Experiment gives GaP (F-43m) at ambient pressure a volume of 20.24 Å³/atom (diffraction).
Task: estimate the r2SCAN meta-GGA result for zinc-blende GaP [F-43m] (at 0.5 GPa).
Answer: mean atomic volume 20 Å3/atom

In experiments on Ga2Y (P6/mmm) at ambient pressure, the volume is 21.10 Å³/atom (diffraction).
Task: estimate the DFT (PBEsol) result for hexagonal Ga<sub>2</sub>Y [P6/mmm] (under 4 GPa).
Answer: mean atomic volume 19 Å3/atom

When WIr (Pmma) is measured, the volume is 14.78 Å³/atom (diffraction).
Task: estimate the r2SCAN meta-GGA result for B19 WIr [Pmma].
Answer: mean atomic volume 15 Å3/atom

Measurements on Ti (P63/mmc) find a volume of 17.66 Å³/atom (diffraction).
Q: What does SevenNet-l3i5 (machine-learned potential) give for alpha-Ti?
A: The mean atomic volume is 17 Å3/atom.

When B2MgO6Sn (R-3) is measured, the volume is 9.55 Å³/atom (diffraction).
Q: What does DFT (PBEsol) give for rhombohedral B<sub>2</sub>MgO<sub>6</sub>Sn [R-3]?
A: The mean atomic volume is 10 Å3/atom.

In experiments on unstrained Lu (P63/mmc), the volume is 29.69 Å³/atom (diffraction).
Task: estimate the DFT (PBE) result for hcp Lu (uniaxial [0001] strain of +1%).
Answer: mean atomic volume 29 Å3/atom

Q: What does PET-OMAD-S (machine-learned potential) give for tetragonal BInP<sub>2</sub> [P-4m2]?
A: The mean atomic volume is 18 Å3/atom.

Q: What does DFT-LDA give for TaNbRu2Sb2 [P-4m2]?
A: The mean atomic volume is 19 Å3/atom.

Q: What does PBEsol+D3 give for hexagonal CuKP [P6<sub>3</sub>/mmc]?
A: The mean atomic volume is 22 Å3/atom.

Q: What does PET-MAD-S 1.6 (machine-learned potential) give for rhombohedral C<sub>2</sub>SiTa [R-3m]?
A: The mean atomic volume is 10 Å3/atom.

Experiment gives ILi (Fm-3m) a volume of 27.00 Å³/atom (diffraction).
Task: estimate the DFT-LDA result for cubic ILi [Fm-3m].
Answer: mean atomic volume 24 Å3/atom

Experiment gives BeLiSb (P63mc) a volume of 16.78 Å³/atom (diffraction).
Task: estimate the PET-OMAD-S (machine-learned potential) result for tetragonal BeLiSb [P4/nmm].
Answer: mean atomic volume 17 Å3/atom

Q: What does PET-OMat-S (machine-learned potential) give for CsIn [Fd-3m]?
A: The mean atomic volume is 42 Å3/atom.

Task: estimate the DFT-LDA result for hexagonal AsBaCu [P-6m2].
Answer: mean atomic volume 24 Å3/atom

Q: What does r2SCAN meta-GGA give for tetragonal IrZr<sub>2</sub> [I4/mcm]?
A: The mean atomic volume is 20 Å3/atom.

Measurements on CaP2Zn2 (P-3m1) at ambient pressure find a volume of 19.31 Å³/atom (diffraction).
Task: estimate the DFT (PBEsol) result for trigonal CaP<sub>2</sub>Zn<sub>2</sub> [P-3m1] (under 10 GPa).
Answer: mean atomic volume 17 Å3/atom

As measured, LaO3Sc (Pnma) has a volume of 13.31 Å³/atom (diffraction).
Task: estimate the MS2 result for hexagonal LaO<sub>3</sub>Sc [P-6m2].
Answer: mean atomic volume 19 Å3/atom

Task: estimate the DFT (PBEsol) result for L11 CuPt (under 20 GPa).
Answer: mean atomic volume 12 Å3/atom

In the lab, Ag (Fm-3m) shows a volume of 16.87 Å³/atom (diffraction).
Task: estimate the DFT-LDA result for Ag [Fm-3m].
Answer: mean atomic volume 16 Å3/atom

Q: What does DFT (PBEsol) give for tetragonal HfN<sub>3</sub>TiZr [I4mm]?
A: The mean atomic volume is 11 Å3/atom.

In the lab, RuZr (Pm-3m) shows a volume of 17.16 Å³/atom (diffraction).
Task: estimate the DFT (PBEsol) result for B2 RuZr [Pm-3m].
Answer: mean atomic volume 17 Å3/atom

Q: What does r2SCAN meta-GGA give for tetragonal MgO<sub>2</sub>Zn [P-4m2] (-0.8% biaxial strain parallel to (100))?
A: The mean atomic volume is 12 Å3/atom.

Q: What does r2SCAN meta-GGA give for HfNbSi2 [R-3m]?
A: The mean atomic volume is 18 Å3/atom.

Task: estimate the PET-MAD-S 1.6 (machine-learned potential) result for NaTlO2 [R-3m] (-2% biaxial strain in the (0001) plane).
Answer: mean atomic volume 13 Å3/atom

Task: estimate the PET-OMAD-S (machine-learned potential) result for orthorhombic Al<sub>3</sub>N<sub>2</sub>P [Imm2].
Answer: mean atomic volume 13 Å3/atom

Experimentally, AlCu (C2/m) has a volume of 14.03 Å³/atom (diffraction).
Task: estimate the EAM (force field) result for orthorhombic AlCu [Pmmn] (remark: doubtful: it relaxed to a cell whose proportions differ from the given one's by over 8%).
Answer: mean atomic volume 15 Å3/atom

Experiment gives unstrained CLi2N2 (I4/mmm) a volume of 11.78 Å³/atom (diffraction).
Q: What does PET-MAD-S 1.6 (machine-learned potential) give for tetragonal CLi<sub>2</sub>N<sub>2</sub> [I4/mmm] (+3% biaxial strain parallel to (001))?
A: The mean atomic volume is 12 Å3/atom.

Q: What does RPBE give for B32 AlLi (under 5 GPa)?
A: The mean atomic volume is 15 Å3/atom.

Q: What does PW91 give for tetragonal Al<sub>2</sub>Mo [P4/mmm]?
A: The mean atomic volume is 19 Å3/atom.

Experiment gives unstrained Ba (Im-3m) a volume of 62.50 Å³/atom (5 K, diffraction).
Task: estimate the r2SCAN meta-GGA result for Ba-I (uniaxial [111] strain of +1.2%).
Answer: mean atomic volume 66 Å3/atom

When LuS (Fm-3m) is measured, the volume is 19.12 Å³/atom (diffraction).
Task: estimate the DFT (PBE) result for rock-salt LuS [Fm-3m].
Answer: mean atomic volume 20 Å3/atom

Q: What does PET-MAD-S 1.6 (machine-learned potential) give for trigonal CHfMo [P3m1]?
A: The mean atomic volume is 14 Å3/atom.